Computed values

1. hexagonal CdCaOS (P63mc), +1.5% uniaxial strain along [0001]: r2SCAN volume 19.8 Å³ per atom
2. rhombohedral MgPbSSe (R3m), R3m order with 50% unlike pairs: HSE06 volume 23.3 Å³ per atom
3. orthorhombic FeSn2 (iron distannide) (Fddd), spins ferromagnetic: HSE06 (remark: doubtful) volume 20.3 Å³ per atom [lab value: FeSn2 (I4/mcm): volume 18.97 Å³/atom (diffraction)]
4. rhombohedral Ba3Cr2O8 (barium chromate(V)) (R-3m), +0.75% biaxial strain in the (10-10) plane: SevenNet-0 (machine-learned potential) volume 16.5 Å³ per atom [lab value: unstrained Ba3Cr2O8 (R-3m): volume 15.74 Å³/atom (diffraction)]
5. rhombohedral C4F6 (R-3m), at 6 GPa: HSE06+D3 volume 10.6 Å³ per atom
6. rhombohedral AlNi2PtSc4 (R-3m), -1.5% biaxial strain in the (0001) plane: HSE12s volume 17.1 Å³ per atom
7. trigonal ZrHf3Se3Te5 (P3m1), at 4 GPa: rev-vdW-DF2 volume 25.3 Å³ per atom
8. NbCo6Ti5 (Cmmm): PBEsol volume 12.9 Å³ per atom